Simulation summary

r2SCAN run on Hf2SnO in Cc finished: elastic Debye temperature = 268.1 K
r2SCAN run on K2Cu in P6/mmm finished: volume = 35.9 Å³ per atom
rev-vdW-DF2 run on Cs2SnClBr5 in I4mm finished: volume = 34.5 Å³ per atom
EV93 run on Ruddlesden–Popper Sr3Ti2O7 in I4/mmm finished: calculated smallest direct gap = 2.371 eV
r2SCAN run on Zn4SeTe2S in Cm, +0.8% uniaxial strain along [001] finished: volume = 24.8 Å³ per atom
r2SCAN run on Y2Pt4ZnGa3 in P-4m2 finished: lattice constant a = 4.069 Å, lattice constant c = 10.99 Å, density = 11.25 g/cm³, mean distance to the nearest neighbour = 2.615 Å
GFN1-xTB (tight binding) run on Ga2Al6P6BiSb in Cm finished: volume = 23.7 Å³ per atom
TM run on NiO in R-3m, +0.75% [1-100] uniaxial strain (remark: doubtful) finished: electron effective mass = 0.99 electron masses
PET-MAD-S 1.6 (machine-learned potential) run on Nb3Ru4Al in R-3m finished: elastic constant C44 = 77.27 GPa, Poisson's ratio (Hill average) = 0.329, longitudinal speed of sound in a polycrystal = 5.525 km/s, transverse speed of sound in a polycrystal = 2.791 km/s, elastic Debye temperature = 374.5 K
PBEsol0 run on Bi4Te4SeS in P2/m, -2.25% uniaxial strain along [010] finished: calculated smallest direct gap = 1.437 eV
HSE06 run on ThMn12-type LaFe12 finished: magnetic moment = 2.51 μB per atom
r²SCAN-L run on ScPt6Ag in P4/mmm finished: density of states within about 0.2 eV of the Fermi level = 0.982 states/eV per atom
PET-OMat-S (machine-learned potential) run on TaTi2C in Cmmm finished: volume = 14.5 Å³ per atom
rVV10 run on C4HN5 in P2_1/c, +0.8% (010) biaxial strain finished: volume = 12.3 Å³ per atom; vs measured: unstrained C4HN5 (P21/c): volume = 12.52 Å³/atom (110 K, diffraction)
WC run on LaGa2Si2 in P-3m1 finished: volume = 21.4 Å³ per atom
PBEsol run on Cs5KSb2 in P-6m2 finished: formation energy = -0.40 eV per atom